DFT results

When VTiHfTe₆ (P3m1) (+0.8% equibiaxial strain in (0001)) is calculated with DFT-LDA, the theoretical band gap is 0.00 eV.
When Al₅CuCo₄ (R3̄m) (+2% equibiaxial strain in (0001)) is calculated with DFT (PBEsol), the theoretical band gap is 0.00 eV.
When anatase-type SnO₂ (I4₁/amd) is calculated with rSCAN, the theoretical band gap is 2.30 eV. When SnO2 (P42/mnm) is measured, the band gap is 3.6 eV (300 K, optical).
We ran GW (G₀W₀@r2SCAN) on GeI₃ (R3̄) (fixed SiI₃ cell) and found that its theoretical band gap is 3.84 eV.
When NiTa₆As₂ (P6̄2m) is calculated with hybrid DFT (HSE06), the theoretical band gap is 0.00 eV.
When Cu2SnTe3 (Imm2) is calculated with HSE12s (remark: doubtful), the theoretical band gap is 0.34 eV.
We ran DFT-LDA on Zr₆N (P3̄1m) (ε_[112̄0] = -0.5%, uniaxial) and found that its theoretical band gap is 0.00 eV.
When Al₃Ru (P6₃/mmc) is calculated with DFT-LDA, the theoretical band gap is 0.00 eV.